First-principles data

DFT-PBEsol predicts that TaWB3 (space group Cmcm) has a cell volume per atom of 9.5 A^3/atom.
r2SCANh gives NaSbP2S6 (space group R3) a cell volume per atom of 24.5 A^3/atom.
DFT (r2SCAN) predicts that LiIrGa2 (space group Fm-3m) has a cell volume per atom of 13.7 A^3/atom. When it is measured, the volume is 13.53 Å³/atom (diffraction).
DFT (r2SCAN) gives tetragonal Ti2CuBe2 (space group #127) a cell volume per atom of 12.4 A^3/atom.
DFT-PBEsol gives CaAl2Si2 (space group P-3m1) a cell volume per atom of 20.6 A^3/atom. Experiment gives CaAl2Si2 (P-3m1) a volume of 21.11 Å³/atom (diffraction).
r2SCAN+D4 predicts that hexagonal MoP2Se2 (space group #194) has a cell volume per atom of 20.9 A^3/atom.
r2SCAN+rVV10 gives monoclinic SrMg5As4 (space group #10) a cell volume per atom of 23.0 A^3/atom.
DFT (r2SCAN) gives orthorhombic Ba2LaGaO5 (space group #57) a cell volume per atom of 16.3 A^3/atom.
r2SCAN+rVV10 gives cubic Cs2CaGeBr6 (space group #225) a cell volume per atom of 35.0 A^3/atom.
HSE06+D3 gives zabuyelite (Li2CO3) a cell volume per atom of 9.3 A^3/atom. Experimentally, it has a volume of 9.74 Å³/atom (diffraction).
r2SCAN+rVV10 gives tetragonal Ba(BF4)2 (space group #87) a cell volume per atom of 17.4 A^3/atom. Measurements on Ba(BF4)2 (C2/m) find a volume of 12.61 Å³/atom (200 K, diffraction).
r2SCAN+rVV10 predicts that tetragonal KAuPo (space group #129) has a cell volume per atom of 31.4 A^3/atom.
r2SCAN+D4 gives monoclinic Hf2Nb(SH)S5 (space group #8) a cell volume per atom of 20.3 A^3/atom.
DFT (r2SCAN) gives tetragonal LaRh2Si2 (space group #139) a cell volume per atom of 17.6 A^3/atom.
r2SCAN+rVV10 gives orthorhombic RbBa2O (space group #67) a cell volume per atom of 58.5 A^3/atom.
DFT (r2SCAN) predicts that tetragonal CsCd2As2H (space group #107) has a cell volume per atom of 26.2 A^3/atom.
DFT (r2SCAN) predicts that TiGeTe (space group P4/nmm) has a cell volume per atom of 21.7 A^3/atom.
DFT (r2SCAN) gives cubic KBaP (space group #216) a cell volume per atom of 37.1 A^3/atom.
DFT (r2SCAN) predicts that cubic Be2Zn (space group #227) has a cell volume per atom of 9.8 A^3/atom.
r2SCAN+rVV10 predicts that trigonal Sr6N3HI2 (space group #164) has a cell volume per atom of 24.2 A^3/atom.
r2SCAN+rVV10 predicts that trigonal PbInSbSe3 (space group #156) has a cell volume per atom of 27.5 A^3/atom.
r2SCAN+rVV10 gives SrSn3S4 (space group R3m) a cell volume per atom of 26.5 A^3/atom.
r2SCAN+D4 predicts that orthorhombic Bi2TeO6 (space group #64) has a cell volume per atom of 13.3 A^3/atom.
DFT (r2SCAN) gives cubic UZr3C4 (space group #221) a cell volume per atom of 13.8 A^3/atom.
DFT (r2SCAN) predicts that Y2TcRuSi2 (space group Pmn21) has a cell volume per atom of 18.1 A^3/atom.
DFT-PBE gives cubic IrGaSi (space group #216) a cell volume per atom of 16.5 A^3/atom.
r2SCAN+rVV10 gives rhombohedral In2ONCl (space group #166) a cell volume per atom of 16.7 A^3/atom.
DFT (r2SCAN) gives rhombohedral PbTiSe2 (space group #166) a cell volume per atom of 25.2 A^3/atom.
r2SCAN+rVV10 gives 2H-MoTe2 (space group P63/mmc) a cell volume per atom of 25.7 A^3/atom. In the lab, it shows a volume of 24.96 Å³/atom (diffraction).
r2SCAN+rVV10 gives trigonal CaCuI (space group #164) a cell volume per atom of 28.8 A^3/atom.
DFT (r2SCAN) gives LiAuSb (space group F-43m) a cell volume per atom of 21.2 A^3/atom.
optB86b-vdW gives monoclinic LuTiO3Cl (space group #12) a cell volume per atom of 14.4 A^3/atom.